First-principles data

InKCl4 (I-4) by HSE (remark: doubtful: it relaxed to a cell whose proportions differ from the given one's by over 8%) => calculated electronic band gap 5.35 eV
Sn3Co2Mn (Cmmm), biaxially strained by +2% in the (100) plane by r²SCAN (remark: doubtful: the cells may be in different spin or electronic states, so their differences needn't come from the stated change) => lattice strain Δd/d0 of the (100) planes -1.036 %
cubic perovskite TaKO3, +1.5% axial strain in the [110] direction by GGA-PBEsol => volume per atom 12.8 Å³ per atom; vs lab value: unstrained TaKO3 (Pm-3m): volume = 12.69 Å³/atom (298 K, diffraction)
ZnMg2AsClI2 (Pm) by DFT-LDA => volume per atom 29.6 Å³ per atom